According to r2SCAN+rVV10, PdAu$_2$Bi$_4$ (C2/m, No. 12) has a 11 component of the elastic stiffness tensor in Voigt notation of 119 GPa, a 12 component of the elastic stiffness tensor in Voigt notation of 68.6 GPa, a 13 component of the elastic stiffness tensor in Voigt notation of 62.2 GPa, a 22 component of the elastic stiffness tensor in Voigt notation of 99.7 GPa, a 23 component of the elastic stiffness tensor in Voigt notation of 65.9 GPa and a 33 component of the elastic stiffness tensor in Voigt notation of 96.5 GPa.
According to DFT-r2SCAN, CaPtZn$_{11}$ (C2/m, No. 12) has a number of electrons in occupied 5d states per Pt atom of 9.4, a mean energy of the filled platinum 5d states measured from the Fermi level of -3.80 eV, a number of electrons in occupied 3d states per Zn atom of 10 and a mean energy of the filled zinc 3d states measured from the Fermi level of -7.71 eV.
At the r2SCAN shifted to the HSE06 gap level, Pa$_2$O$_5$H$_2$ (Cmmm, No. 65) shows a n$_∞$ of 1.97, a high-frequency dielectric constant of 3.88, a n at 589 nm of 2.02, an optical anisotropy Δn in the long-wavelength limit of 0.169, a birefringence (λ = 589 nm) of 0.181 and a constringence of 30.
According to DFT-r2SCAN, V$_8$W (I4/mmm, No. 139) has a number of electrons in occupied 3d states per V atom of 4.0, a mean energy of the filled vanadium 3d states measured from the Fermi level of -1.45 eV, a number of electrons in occupied 5d states per W atom of 5.1 and a mean energy of the filled tungsten 5d states measured from the Fermi level of -2.24 eV.
At the DFT-HSE06 level, BaY$_2$NiO$_5$ (Immm, No. 71) shows a calculated band gap of 3.66 eV. In experiments on it, the band gap is 2.3 eV (photoemission and inverse photoemission).
At the DFT-HSE06 level, MgGaBO$_4$ (Cmcm, No. 63) shows a calculated minimum direct band gap of 5.05 eV and a calculated energy gap including spin-orbit interaction of 4.91 eV.
According to r2SCAN+rVV10 shifted to the HSE06 gap, K5InBr6 (C2/m) has a n$_∞$ of 1.74, a high-frequency dielectric constant of 3.02, a n at 589 nm of 1.79, an optical anisotropy Δn in the long-wavelength limit of 0.000, a birefringence (λ = 589 nm) of 0.000 and a constringence of 21.
At the DFT-r2SCAN level, CaSbO$_3$ (R3, No. 146) shows a m$_h$ (∥ ab) of 10 mₑ and an effective hole mass along the crystallographic c axis of 4.3 mₑ.